Computed values

TASK run on MoSTe (R3m), at 4 GPa finished: mh* (harmonic average over directions) = 0.681 m_0
DFT-PBEsol run on BAlNSb (P3m1), at 4 GPa finished: volumetric mass density = 5.130 g/cc, mean nearest-neighbor separation = 1.978 Å, mean first-shell distance ⟨R⟩ for the N site = 1.865 Å
DFT-PBE run on rhombohedral bismuth iron oxide, at 4 GPa finished: highest spin moment of any atom = 3.488 μB [experiment: BiFeO3 (perovskite, R3c) at ambient pressure: ordered moment 3.7 μB (for Fe, neutron diffraction)]
rev-vdW-DF2 run on FHg2I (I4mm) finished: E_form = -0.74 eV atom⁻¹
DFT (LDA) run on ordered ZrW0.5Mo0.5S4 (Pm) finished: DOS within ~0.4 eV of EF = 0.566 states/eV per atom
PBE+D3(BJ) run on ZrTe2 (P-3m1) finished: volume per atom = 28.1 A^3/atom
DFT (LDA) run on AlPS4 (I222), +2.4% biaxial strain in the (001) plane (remark: doubtful: it relaxed to a cell whose proportions differ from the given one's by over 8%) finished: minimum optical phonon frequency ω_min at the Γ point (imaginary modes negative) = 72.34 1/cm
DFT-r2SCAN run on CoNiSi2 (Pmc21) finished: E_form = -0.46 eV atom⁻¹
PBE+D3(BJ) run on MoSSe (P-6m2), -2.25% biaxial strain in the (0001) plane, other dimensions held finished: mh* (harmonic average over directions) = 0.907 m_0, strain energy = 16.32 meV atom⁻¹, avg. in-plane stress (+ = tension) = -6.325 GPa
AM05 run on Ag2O2Pd (Immm), +2.25% shear strain between [010] and [001] finished: strain energy = -0.095 meV atom⁻¹, τ_shear = -0.094 GPa
DFT (LDA) run on Pt3S2Se4 (C2/m) finished: computed band-gap energy = 0.00 eV
PBE+U run on As2Co2FeO9 (I4cm) finished: E_form = -1.43 eV atom⁻¹
PET-OMAD-S (machine-learned potential) run on HfWO4 (Pc) finished: bulk modulus B0 = 242 GPa
rigid-ion Morse (force field) run on Mg7ZnO8 (P2/m) finished: volume per atom = 9.5 A^3/atom
PBE+D4 run on cubic perovskite CsCdF3 (Pm-3m) finished: electron effective mass = 0.41 m_0
DFT-PBE run on carbon (C) (Fd-3m), +2% biaxial strain in the (110) plane finished: computed band-gap energy = 3.90 eV [experiment: unstrained C (diamond, Fd-3m): band gap 5.5 eV]
DFT-PBE run on ordered AlP0.25As0.5Sb0.25 (Pm) finished: volume per atom = 24.4 A^3/atom
DFT-PBE run on Au3Sn (P-6m2) finished: DOS within ~0.2 eV of EF = 0.311 states/eV per atom, average band velocity magnitude at EF = 11.49 10⁵ m/s
HSE06@PBE run on LiNbO2S (Cc), +2.25% biaxial strain in the (001) plane finished: computed band-gap energy = 1.70 eV
MACE-MPA-0 (machine-learned potential) run on O6RuSr2Zr (C2/m) finished: Voigt–Reuss–Hill shear modulus = 54.36 GPa, polycrystalline Young's modulus (Hill) = 145.9 GPa
PET-OMat-S (machine-learned potential) run on CoFe2Mn (P-6m2) finished: Voigt–Reuss–Hill shear modulus = 127.0 GPa, polycrystalline Young's modulus (Hill) = 313.8 GPa, c11 = 367.3 GPa, c12 = 98.32 GPa, c13 = 105.8 GPa, c33 = 426.4 GPa
PBE+U run on Mg4MnO6 (R-3c) finished: net spin moment = 0.00 Bohr magnetons per atom
DFT-PBE run on HfZrGe2S8 (P2) finished: S-site bond length averaged over the 3 nearest neighbours = 2.641 Å
PBE+U run on EuNb4O12Sr (Amm2) finished: E_form = -3.17 eV atom⁻¹